Simulation summary

With HSE06+D3, we obtain for Al2Ca2Te5 in No. 164 (-0.8% biaxial strain in the (0001) plane) a calculated electronic band gap of 1.1 eV. With PBEsol+SOC, we obtain for CoLa2C2 in I4/mmm a magnetic moment per atom of 0.1 Bohr magnetons per atom. With HSEsol, we obtain for Pt4Co4Ga in I4/mmm a V/N of 14 Å^3/atom. With DFT (PBEsol), we obtain for HgZnSn2Sb4 in Fmm2 a V/N of 33 Å^3/atom. Calculations on TiZrN2H2 in No. 99 with hybrid DFT (HSE06) yield a calculated electronic band gap of 0.0 eV. With SevenNet-0 (machine-learned potential), we obtain for Co4LaCaAs4 in No. 123 an E_form of -0.7 eV atom⁻¹. Calculations on brookite TiO2 in Pbca (-0.75% biaxial strain in the (001) plane) with DFT (r2SCAN) yield an a-axis lattice constant of 5.111 Å, a cell parameter along the b axis of 9.126 Å, a unit-cell parameter c of 5.499 Å, a mass per unit volume of 4.136 g/cm^3, an avg. NN distance r_NN of 1.883 Å and a smallest first-neighbour distance of titanium of 1.868 Å. Measurements on TiO2 (Pbca) find a = 5.138 Å (single crystal, 298 K, single-crystal X-ray diffraction, on the paper's own axes). Measurements on unstrained TiO2 (brookite, Pbca) find a density of 4.133 g/cm³ (298 K, calculated from X-ray cell). With hybrid DFT (HSE06), we obtain for CuCoNb2 in No. 139 (+1.5% uniaxial strain along [110]) a V/N of 14 Å^3/atom. Calculations on VHfO4 in No. 12 (+0.8% biaxial strain in the (001) plane) with hybrid DFT (HSE06) yield a calculated electronic band gap of 3.1 eV. With hybrid DFT (HSE06), we obtain for Al3GaSc2 in No. 166 (remark: without LO-TO splitting) an ω_max(Γ) of 453 cm^-1. Calculations on AgBiS2 in R3m with PET-MAD-S 1.6 (machine-learned potential) yield an E_form of -0.2 eV atom⁻¹. When AgBiS2 (phase not stated) is measured, the formation enthalpy is -118.6 kJ/mol (298 K, EMF). With hybrid DFT (HSE06), we obtain for Hg2CdMgS4 in No. 25 (on the lattice of MgCdHg2Se4) a calculated minimum direct energy gap of 1.323 eV. Calculations on Sr2SI2 in No. 166 with DFT-LDA yield a V/N of 34 Å^3/atom. Calculations on Fe5Ta3 in No. 65 with DFT (PBEsol) yield an E_form of -0.1 eV atom⁻¹. With hybrid DFT (HSE06), we obtain for La2S2HF in Ama2 an E_form of -2.6 eV atom⁻¹. Calculations on GaFe5 in No. 123 (on the lattice of Fe5Si) with r2SCAN+rVV10 yield a density of states within about 0.2 eV of the Fermi energy of 0.538 states/eV per atom, a spin polarisation of the electronic states near the Fermi level of -47.07 % and a maximum site-projected spin moment of 2.769 Bohr magnetons.